| crystal | symmetry | system | functional | remark | magnetic moment per atom [μ_B/atom] | experiment |
|---|---|---|---|---|---|---|
| Co₅Al₇ | Amm2 | +1.5% shear strain between [100] and [010] | r²SCAN | - | 0.25 | - |
| ScFeC2 | Amm2 | -0.8% biaxial strain in the (001) plane | LDA | - | 0.15 | - |
| ordered Hf₀.₅Zr₀.₅Fe₂ | F4̄3m | +1% uniaxial strain along [001] | r²SCAN+rVV10 | - | 1.20 | - |
| Mg₂MnN₃ | P1̄ | -3% uniaxial strain along [001] | r²SCAN | - | 0.00 | - |
| YFeC₂ | Amm2 | - | HSE | - | 0.50 | - |
| Ta₃MnFe₂ | P4/mmm | - | PBEsol+SOC | doubtful | 0.29 | - |
| Ti₂CoCu | P4/mmm | on the lattice of Ti2CoAu | PBEsol+SOC | - | 0.16 | - |
| Fe₇TlN₂ | P4/mmm | - | SCAN | - | 1.92 | - |
| PtNi₄ | I4/m | - | GGA-PBEsol | - | 0.57 | - |
| Mn2FePtNi8 | Cm | +1.6% biaxial strain in the (100) plane | HSE | - | 1.43 | - |
| Mo3Co3Cu | R3m | at 12 GPa | r²SCAN | - | 0.63 | - |
| Hf2Mn4Al3 | P-3m1 | spins ferromagnetic | GGA-PBEsol | - | 0.33 | - |
| Li3CoC4 | Immm | - | HSE | - | 0.03 | - |
| FeCo₂Pd | P3m1 | - | rMS-RPBEl | - | 1.65 | - |
| C15 ZrFe2 | Fd-3m | - | HISS | - | 1.32 | saturation moment per atom = 1.047 μB (4.2 K, saturation magnetization) |
| Mn5GaAl4 | P4/mmm | - | r²SCAN+SOC | - | 1.61 | - |
| CoPt₃Pd₄ | C2/m | - | GGA-PBEsol | - | 0.46 | - |
| FeTi₂Ga₂ | P4/mbm | -3% biaxial strain in the (001) plane | r²SCAN | - | 0.24 | - |
| Co₃Pt₃Cu | Cm | - | r²SCAN | - | 0.99 | - |
| MnAgIn₂Te₄ | I4̄2m | -1.5% biaxial strain in the (001) plane | r²SCAN | - | 0.52 | - |
| triiron boride | Pnma | - | GGA-PBEsol | - | 1.23 | - |
| NiPd₃ | Cmmm | on the lattice of PtPd3 | PBEsol+SOC | - | 0.42 | - |
| Mn₂PtAl₃ | Pmmm | spins parallel | GGA-PBEsol | - | 0.49 | - |
| TaRuCoGa | F4̄3m | +2% biaxial strain in the (111) plane | GGA-PBEsol | - | 0.24 | - |